Calculated properties

When TiH2 (Fm-3m) is measured, the volume is 7.42 Å³/atom (diffraction). SevenNet-l3i5 (machine-learned potential) predicts that fluorite-type titanium hydride has a volume of 7 Å³ per atom.
DFT-PBEsol gives a (11-20)-oriented surface of trigonal Pt2Ni2GeSi (P3m1) (3.9 Å thick) a work function of 5.1 eV.
DFT-PBEsol predicts that rhombohedral FeCo (R-3m) (remark: doubtful) has a density of states within about 0.4 eV of the Fermi level of 0.739 states/eV per atom and a spin polarisation near the Fermi level of -57.39 %.
PET-OMAD-S (machine-learned potential) predicts that Sc2InGaAl2N6 (C2) has a volume of 10 Å³ per atom.
DFT-r2SCAN gives a (100)-oriented surface of tetragonal Rb2SiBrI5 (I4mm) (3.9 Å thick) a mean distance to the nearest neighbour of 2.849 Å, a distance between the film's outermost nuclei of 3.858 Å and a shortest distance between two atoms of 2.404 Å.
vdW-DF-cx predicts that a (100)-oriented surface of tetragonal Pb4SnSe5 (I4/mmm) (8.6 Å thick) has an electron affinity of 3.7 eV.
MACE-MPA-0 (machine-learned potential) gives a neutral O monovacancy (VO) (site 3 of 4) in monoclinic Mg5Cd2O7 (C2/m) (42-atom host supercell, chemical potentials taken from the elemental phases) a formation energy of 5.9 eV.
GFN1-xTB (tight binding) predicts that a neutral N monovacancy (VN) (site 3 of 3) in rhombohedral B5N3As2 (R3m) (supercell size: 40 atoms) has a density of states within about 0.4 eV of the Fermi level of 0.058 states/eV per atom.
PET-OMat-S (machine-learned potential) predicts that a (001)-oriented surface of diamond cubic silicon (Fd-3m) (film thickness: 16.3 Å, termination: H) has a surface energy relative to the bulk and H2 molecules of 0.384 J/m².
vdW-DF-C09 gives a sheet of GeGa2Te4 (R3m) (1 layer) (remark: doubtful) a work function of 4.8 eV.
As measured, ZrN (Fm-3m) has a work function of 3.9 eV. DFT-PBEsol predicts that a (001)-oriented surface of rocksalt zirconium nitride (Fm-3m) (13.7 Å thick) has a work function of 2.4 eV.
r2SCANh predicts that a (100)-oriented surface of tetragonal HfSi4C5 (I-4) (10.6 Å thick) (remark: doubtful: the step to a band edge, which was taken from another method's bands, may not hold here) has an electron affinity of 4.9 eV.
DFT-PBE gives the (11-20) surface of Al2PAs (P3m1) (9.9 Å film) an ionization potential of 5.6 eV.
DFT (LDA) predicts that orthorhombic Rh2CdGe3 (Fmm2) has a volume of 16 Å³ per atom.
DFT-r2SCAN gives monoclinic Ga4P3As (Cm) a mean electronic relative permittivity of 9.830 and a long-wavelength refractive index (mean over directions) of 3.135.
SCAN predicts that a neutral Cu-on-Sn antisite defect (CuSn) in tetragonal CZTSe (I-42m) (supercell size: 32 atoms) has a calculated gap between filled and empty levels of 0.000 eV.